{"compound": "CsGdSiS4", "space_group": "No. 19", "system": "(011) surface, half a layer of S termination above half a layer of Gd, S, Si, half a layer of S and S, from the bulk band edges", "method": "hybrid DFT (HSE06)", "ionization energy [eV]": 6.43}
{"compound": "Ca3Ir(CN)3", "space_group": "P63/m", "system": "(10-10) surface, ending in N over Ca, from the bulk band edges", "method": "hybrid DFT (HSE06)", "ionization energy [eV]": 3.48}
{"compound": "TiSn2O6", "space_group": "No. 136", "system": "(101) surface, O termination above SnO, from the bulk band edges", "method": "DFT (r2SCAN)", "ionization energy [eV]": 7.33}
{"compound": "Sb2TeSe2", "space_group": "No. 166", "system": "(01-18) surface, Se termination above Sb, from the bulk band edges", "method": "hybrid DFT (HSE06)", "ionization energy [eV]": 4.89}
{"compound": "K3Zr(SO4)F5·H2O", "space_group": "No. 14", "system": "(010) surface, O (out of SO2) termination above H, O, SO (out of SO2), H, O, O, 2 K, F, K, ZrF2, F, F, F, F, ZrF2, K, F, 2 K, O, O, H and SO2, from the bulk band edges", "method": "hybrid DFT (HSE06)", "ionization energy [eV]": 8.53}
{"compound": "orthorhombic Sb2Se3", "space_group": "Pnma", "system": "(201) surface, ending in Se over Sb, from the bulk band edges", "method": "hybrid DFT (HSE06)", "ionization energy [eV]": 5.49, "measured": "Sb2Se3 (orthorhombic, Pbnm setting, Pnma): ionisation energy 5.13 eV ((100) face, XPS valence band edge and secondary electron cut-off)"}
{"compound": "VSe4", "space_group": "No. 15", "system": "(010) surface, Se termination above 2 Se, from the bulk band edges", "method": "r2SCAN+rVV10", "ionization energy [eV]": 4.83}
{"compound": "antiferroelectric NaCN", "space_group": "No. 59", "system": "(111) surface, N termination above Na, from the bulk band edges", "method": "hybrid DFT (HSE06)", "ionization energy [eV]": 7.86}